TiPd2Zn [P4/mmm], +3% biaxial strain in the (001) plane; RPBE; electronic density of states near the Fermi level (within about 0.2 eV) 0.924 states/eV per atom; mean Fermi velocity ⟨vF⟩ 2.859 10⁵ m/s; E(ε) − E(0) 17.66 meV/atom; mean in-plane normal stress in the tension-positive convention 6.031 GPa
P-gold(I) bromide, -3% [100] uniaxial strain; PBE+D3(BJ); E(ε) − E(0) 1.096 meV/atom; uniaxial normal stress (compression negative) -0.431 GPa
S [Pm-3m]; r2SCAN+rVV10; volume per atom 16.8 Å³ per atom; vs experiment: S (Fddd): volume 26.15 Å³/atom (293 K, diffraction)
germanium dioxide (GeO2) [C2/c], +1% (001) biaxial strain; PBEsol+D3(BJ) (remark: doubtful); hole effective mass (harmonic mean over directions) 5.518 m0
potassium hexachlorostannate (K2SnCl6) [Fm-3m], +1.2% [110] uniaxial strain; PET-MAD-S 1.6 (machine-learned potential); E(ε) − E(0) 0.281 meV/atom; uniaxial normal stress (compression negative) 0.261 GPa
Pt3NiGe2Si2 [Pm], +1.6% biaxial (010) strain at constant perpendicular cell length; SevenNet-0 (machine-learned potential); E(ε) − E(0) 7.729 meV/atom; mean in-plane normal stress in the tension-positive convention 4.782 GPa
BiMn2VO7 [Cm]; WC; electron effective mass m* 1.03 m0
Cd3AsSb [Cmme]; PET-MAD-S 1.6 (machine-learned potential); volume per atom 27.9 Å³ per atom
WRu3 [P63/mmc]; PW91 (remark: doubtful: it includes the strain energy of another functional's geometry); formation energy -0.05 eV per atom
CrTi2HfN4 [Pmmm], +2% biaxial strain in the (001) plane, other dimensions held; rVV10; net magnetization 0.22 μB per atom
titanium dioxide-II, +1% (100) biaxial strain; PET-MAD-S 1.6 (machine-learned potential); E(ε) − E(0) 1.692 meV/atom; mean in-plane normal stress in the tension-positive convention 2.699 GPa
FeCoPdCu [Pmmm]; vdW-DF-cx; calculated bandgap energy 0.00 eV
B2 rubidium iodide, +1% (001) biaxial strain; PET-MAD-S 1.6+D3(BJ) (machine-learned potential); E(ε) − E(0) 0.867 meV/atom; mean in-plane normal stress in the tension-positive convention 0.343 GPa
PdCu2AuSn2 [I4mm]; PET-OMat-S (machine-learned potential); lowest zone-centre optic mode frequency (negative when imaginary) 44.88 cm^-1
ordered Si0.5Sn0.5 [P63mc]; PBE; elastic tensor component C44 29.92 GPa; Poisson's ratio νH in the Hill approximation 0.226; Vickers hardness (empirical model) 5.634 GPa; longitudinal wave speed cL in a polycrystal 4.910 km/s; isotropic aggregate VS 2.921 km/s; elastic-constant Debye temperature TD 317.6 K
ordered Ca0.5Sr0.5SnO3 [P4/mmm]; PBEsol; formation energy -2.25 eV per atom